DFT results

RPBE gives ilmenite-type lithium metatantalate (space group R-3) a V/N of 11.9 Å3/atom. In experiments on LiTaO3 (R3c), the volume is 10.57 Å³/atom (293 K, diffraction).

GGA-PBEsol predicts that Nb2Cr2CN (space group P4mm) (-0.75% biaxial strain in the (001) plane) has a V/N of 11.0 Å3/atom.

MACE-MPA-0 (machine-learned potential) gives Ni2Ga (space group Cmmm) a V/N of 12.0 Å3/atom.

GFN1-xTB (tight binding) gives GaAl2PAs2 (space group P3m1) (at 4.5 GPa) a V/N of 20.8 Å3/atom.

PET-OMat-S+D3(BJ) (machine-learned potential) predicts that Hf2SnSiO8 (space group P-1) has a V/N of 11.2 Å3/atom.

PET-OMat-S (machine-learned potential) gives CdMnS2 (space group C2/m) a V/N of 19.3 Å3/atom.

PET-OMat-S (machine-learned potential) predicts that Co2Si (space group Pnma) has a V/N of 10.7 Å3/atom. In experiments on it, the volume is 10.89 Å³/atom (diffraction).

GGA-PBE gives Sr2RuNbO6 (space group I4/m) a V/N of 12.8 Å3/atom.